First-principles data

| compound | symmetry | case | theory | remark | result | experiment |
|---|---|---|---|---|---|---|
| Ba2SnSe3F2 | Pnma | - | r2SCAN+rVV10 | - | formation energy -2.4 eV per atom | - |
| Ti2Se3S3 | #6 | - | DFT-r2SCAN | - | cell volume per atom 21 Å^3/atom | - |
| Nd3Si6N11 | #100 | - | DFT-HSE06 | 4f levels left out | calculated bandgap 4.2 eV | - |
| SrSc4O6 | #63 | - | DFT-r2SCAN | - | cell volume per atom 12 Å^3/atom | - |
| geikielite (magnesium metatitanate) | #148 | - | HSE06+D3 | - | calculated Eg^dir 5.44 eV; density ρ 4.03 g/cm3; formation energy ΔEcp relative to the most competing phases -32 meV/atom | band gap = 3.7 eV (298 K), density = 4 g/cm³ |
| Cs2Rb4CaV2O8Te | #164 | - | DFT-r2SCAN | - | magnetization M 0.0 Bohr magnetons per atom | - |
| MnSc2UHfN5 | #8 | - | DFT-r2SCAN | - | formation energy -1.7 eV per atom | - |
| MgTiTeO6 | #149 | - | PBE0 | - | cell volume per atom 11 Å^3/atom | - |
| Mn4ScN5 | #71 | (105) slab | DFT-PBEsol | - | electron work function 3.7 eV | - |
| Pd9Zn3B | P21/c | neutral Zn vacancy, Zn-rich | DFT-r2SCAN | - | defect formation enthalpy ΔHf 2.4 eV | - |
| CaY6ThC10 | #6 | - | DFT-r2SCAN | - | shear modulus of elasticity 52 GPa; Young's modulus E 132 GPa | - |
| Co3Ge | #225 | - | DFT-r2SCAN | - | magnetization M 1.1 Bohr magnetons per atom | - |
| Pd6Ge2Bi | #189 | (10-11) slab | DFT-r2SCAN | on the second side of (10−11), next to Pd | energy barrier for H2 dissociation from the molecularly adsorbed state (r²SCAN) 0.23 eV; H2 dissociation TS energy (r2SCAN) -0.16 eV; dissociative chemisorption energy of H2 with fragments on neighbouring sites at the r²SCAN level -0.57 eV | - |
| nickel chromate (NiCrO4) | #63 | - | r2SCAN+U+rVV10 | - | cell volume per atom 11 Å^3/atom | volume = 11.57 Å³/atom (diffraction) |
| CaTb3Y12N16 | #229 | - | DFT-r2SCAN | - | formation energy -1.9 eV per atom | - |
| Sc2ON | #123 | - | DFT-r2SCAN | - | magnetization M 0.0 Bohr magnetons per atom | - |